crystal, symmetry, case, experiment, method, remark, result
AgAlScZn (110), F-43m, 4.5 Å thick film, -, r2SCAN, -, vacuum work function 4.2 eV
Al3CoCu2Hf2Zr (010), Amm2, 16.7 Å thick film, -, HSE12s, doubtful: it includes the strain energy of another functional's geometry, specific surface energy 2.0 J/m2
ilmenite-type lithium niobate, R-3, "point defect Zn_Nb, with 12.5% zinc", -, PBEsol, -, total spin moment m_s of the cell 3 Bohr magnetons; highest spin moment of any atom 0.508 Bohr magnetons
Ti5Mn4Cu, P4/mmm, "(101) surface, 11.6 Å film", -, r2SCAN, doubtful, specific surface energy 1.8 J/m2
Cu2SnS3 (dicopper tin trisulfide), Fdd2, -, Cu2SnS3 (Cc): formation enthalpy -264 kJ/mol (from its formation enthalpy from sulphides), r2SCAN, -, formation energy from the elements -0.4 eV/atom
La4RhGa3, Pmm2, "Zr substituting for La (next to 7 Ga), 1 in 16", -, r2SCAN, -, substitutional energy 0.7 eV
CaRb2SSe3Zn2, Cm, -, -, SevenNet-0 (machine-learned potential), -, bulk modulus B_0 23 GPa
AlGa3N3P, R3m, "point defect O_N, 1 out of 12", -, r2SCAN+D4, doubtful, substitutional energy -2.3 eV
Co5PdPt2, R3m, "point defect Ni_Pt (site 1 of 2), with 25% nickel", -, LDA, -, electronic density of states near the Fermi level (within about 0.4 eV) 1.154 states/eV per atom; spin polarisation in the vicinity of the Fermi level -59.88 %; total spin moment m_s of the cell 19.41 Bohr magnetons; highest spin moment of any atom 1.853 Bohr magnetons
Cu3Ni2Y2, C2/m, -, -, r2SCAN, -, unit-cell parameter a 9.600 Å; unit-cell parameter b 4.019 Å; lattice constant c 6.308 Å; calculated density 7.164 g/cm^3; nearest-neighbor distance averaged over all atoms 2.560 Å; conventional unit-cell parameter β 112.3 degrees
BiIn2Sb3Te9, P1, -, -, HSE06+D3(BJ), -, electronic density of states near the Fermi level (within about 0.4 eV) 0.126 states/eV per atom
Al3Cu2PtTi4, Amm2, -, -, r2SCAN, -, calculated energy band gap 0.0 eV
LaZnSi, P63/mmc, -, -, LDA, -, electronic density of states near the Fermi level (within about 0.4 eV) 0.593 states/eV per atom
Hf2LaNaO6, Imm2, "point defect F_i⁰, 30-atom simulation cell", -, PBE0, -, calculated E_gap (HOMO-LUMO) 3.493 eV; total spin moment m_s of the cell 1 Bohr magnetons; highest spin moment of any atom 0.535 Bohr magnetons
BIn3N4, P-43m, "point defect Be_B, 1 out of 8", -, HSE06, -, calculated maximum bandgap in the neighbourhood of the Fermi energy 0.762 eV
Au4Cu5Zn (010), C2/m, 5.8 Å thick film, -, r2SCAN, -, nearest-neighbor distance averaged over all atoms 2.614 Å; z_max − z_min of the slab's atomic positions 4.011 Å; separation of the closest pair of atoms 2.556 Å